Simulation summary

PBEsol+SOC gives AcCuTeO6 (P312) (+1.2% shear strain between [11-20] and [0001]) a maximum local spin moment of 0.887 μ_B and a maximum absolute m_orb over all atomic sites of 0.080 μ_B. DFT-HSE06 gives rhombohedral F6FeLi (R-3, No. 148) (sheared by +1.8% between the [0001] and [11-20] axes) a maximum local spin moment of 2.595 μ_B, a ΔE vs. the undeformed cell of 0.198 meV per atom and a shear component of the stress tensor of 0.287 GPa. PBEsol+SOC gives monoclinic CdMgO4V (Cm, No. 8) a maximum local spin moment of 0.995 μ_B and a maximum absolute m_orb over all atomic sites of 0.036 μ_B. DFT-HSE06 predicts that trigonal F6LiRu (P312, No. 149) (+2.4% biaxial strain in (0001), no Poisson relaxation) has a maximum local spin moment of 1.895 μ_B, a ΔE vs. the undeformed cell of 2.562 meV per atom and a mean in-plane stress σ_∥ (positive = tensile) of 1.242 GPa. LAK gives cubic BaNi2O6Sr (Fm-3m, No. 225) a maximum local spin moment of 0.950 μ_B. HISS predicts that CuCl3 (C2/m) (-2.4% uniaxial strain along [001]) has a maximum local spin moment of 0.826 μ_B. HISS gives rhombohedral Br6IrMn (R-3, No. 148) a maximum local spin moment of 4.708 μ_B. DFT (LDA) gives trigonal CoO6P2 (P-31m, No. 162) (remark: not the ground state) a maximum local spin moment of 2.555 μ_B. DFT (LDA) predicts that monoclinic I6Pb2V (C2/m, No. 12) has a maximum local spin moment of 2.553 μ_B. DFT-HSE06 gives trigonal Fe2Ga2S5 (P-3m1, No. 164) (remark: not the ground state) a maximum local spin moment of 3.626 μ_B. r2SCAN+rVV10 gives orthorhombic BrCl5Fr2Mn2 (Amm2, No. 38) (remark: not the ground state) a maximum local spin moment of 4.543 μ_B and an enthalpy of mixing ΔH_mix from the P63/mmc end members FrMnCl3 and FrMnBr3 of 2.826 meV per atom. r2SCAN+rVV10 gives 2H-VSe2 (P63/mmc) a maximum local spin moment of 1.105 μ_B. DFT-HSE06 gives cubic Fe3IrN (Pm-3m, No. 221) a maximum local spin moment of 3.097 μ_B. DFT-HSE06 gives monoclinic CaMnO8S2 (C2/m, No. 12) (constrained to the CaCoS2O8 lattice) a maximum local spin moment of 4.420 μ_B. Experimentally, Ni2O4Si (Pnma) has an ordered moment of 2.03 μB (for Ni, 2 K, neutron powder diffraction). TPSS predicts that cubic Ni2O4Si (Fd-3m, No. 227) has a maximum local spin moment of 1.605 μ_B. DFT-r2SCAN gives CoPdPt2N (P4/mmm) a maximum local spin moment of 1.951 μ_B.